Compound & Symmetry & Case & Theory & Remark & Result & measured \\
\hline
hexagonal LiO & P63/mmc & - & PBE & - & lattice constant a 3.158 Å; lattice constant c 7.680 Å & a = 3.183, c = 7.726 Å (diffraction) \\
NiAl (nickel monoaluminide) & R$\bar{3}$m & (10$\bar{1}$0) surface plane, thickness t = 7.0 Å & PET-OMat-S (machine-learned potential) & - & surface energy 1.35 J/m² & - \\
MgSb2O6 & P42/mnm & - & PBE0@PBE & - & computed band gap 3.95 eV & optical gap = 4.05 eV (the middle of three measurements from 3.86 to 4.3 eV, at an unstated temperature) \\
InAl$_{2}$As$_{2}$Sb & Imm2 & (010) surface plane, thickness t = 4.2 Å & PET-OMat-S+D3(BJ) (machine-learned potential) & - & surface energy 0.66 J/m² & - \\
Al$_{4}$Sb$_{2}$AsP & P$\bar{4}$2m & - & PBEsol & - & density 3.773 g/cm³; mean distance to the nearest neighbour 2.483 Å; lattice constant a 5.856 Å; lattice constant c 5.869 Å; mean distance from As to its 4 nearest neighbours 2.495 Å; mean distance from Sb to its 4 nearest neighbours 2.620 Å & - \\
Cd5S4Se & R3m & (11-20) surface, 8.3 Å film & PW91 & - & electron affinity 4.03 eV & - \\
Cu2HgI4 & P-42m & - & PBEsol & - & volume 32.5 Å³ per atom & volume = 32.40 Å³/atom (diffraction) \\
EuB$_{6}$ (europium hexaboride) & Pm$\bar{3}$m & (110) surface plane, thickness t = 14.6 Å & PET-OMat-S (machine-learned potential) & - & surface energy 2.64 J/m² & - \\
4H-silver & P6$_{3}$/mmc & (0001) surface plane, thickness t = 4.7 Å & PBEsol & doubtful: the k-mesh, or the interpolation on it, may be too coarse & work function 4.53 eV & Ag (phase not stated): work function = 4.43 eV (approximate, surface-state dependent, photoelectric effect) \\
Pb$_{4}$SnSe$_{5}$ (lead tin selenide) & R$\bar{3}$m & (11$\bar{2}$0) surface plane, thickness t = 4.3 Å & PBEsol & - & electron affinity 3.33 eV & - \\
YScInN$_{3}$ (yttrium scandium indium nitride) & I4mm & point defect $\mathrm{V_{N}}^{0}$ (next to 4 In, 1 Sc and 1 Y), 30-site supercell, all Δμ = 0 relative to the elemental phases & PBEsol & - & formation energy 1.78 eV & - \\
GeSi$_{3}$ & P3m1 & (11$\bar{2}$0) surface plane, slab thickness 7.7 Å, H-passivated & LDA & - & computed smallest direct gap 2.066 eV & - \\
intermetallic MnFeNi & P3m1 & point defect $\mathrm{Fe_{Mn}}^{0}$, 27-site supercell, all Δμ = 0 relative to the elemental phases & PBEsol & doubtful: the cells may be in different spin or electronic states, so their differences needn't come from the stated change & formation energy 0.12 eV & - \\
Rb$_{2}$Au$_{2}$IBr$_{5}$ & P1 & - & PBEsol & - & formation energy -0.96 eV per atom & - \\
IrPt & P4/mmm & - & r2SCAN & doubtful: it includes the strain energy of another functional's geometry & energy of mixing from Pt and Ir in the Fm-3m structure 117.3 meV/atom & - \\
intermetallic CoCu & P6$_{3}$/mmc & - & PBEsol & - & elastic constant C12 179.0 GPa; elastic constant C13 99.44 GPa; elastic constant C33 316.3 GPa; elastic constant C44 58.22 GPa & - \\
CaBiS$_{2}$F & - & point defect $\mathrm{Br_{S}}$ (4-fold site) in a sheet, 25% Br substitution & r²SCAN+D3(BJ) & doubtful & work function 5.97 eV & - \\
monoclinic gallium oxide & - & (100) surface plane, thickness t = 17.9 Å & HSE06@PBE & - & ionization energy 8.39 eV & - \\
ZnHgSSe & Pmm2 & point defect $\mathrm{Cl_{Se}}$, biaxial ε$_{∥}$ = +3% on (001) ≡ {001}_tet, 25% Cl & PBEsol & - & computed gap between filled and empty levels 0.000 eV & - \\
HfNi$_{2}$Si$_{2}$ (hafnium nickel silicide) & I4/mmm & (100) surface plane, thickness t = 7.5 Å & revPBE & - & work function 4.32 eV & - \\
intermetallic PtPd$_{2}$ & P$\bar{3}$m1 & point defect $\mathrm{V_{Pt}}^{0}$, supercell of 24 atoms & r2SCAN & - & mean outward shift of the defect site's first shell of neighbours -0.039 Å; largest shift of a host atom 0.087 Å & - \\
Ni2B & I4/mcm & (101) surface, 4.8 Å film & PBEsol & doubtful & density of states within about 0.2 eV of the Fermi level 0.520 states/eV per atom & - \\
B1 hafnium carbide & - & point defect $\mathrm{P_{C}}$, 1 of 16 replaced & PBE & - & substitution energy 0.51 eV & - \\
CaMgSi (calcium magnesium silicide) & F$\bar{4}$3m & - & MACE-MPA-0+D3(BJ) (machine-learned potential) & - & elastic Debye temperature 468.5 K & - \\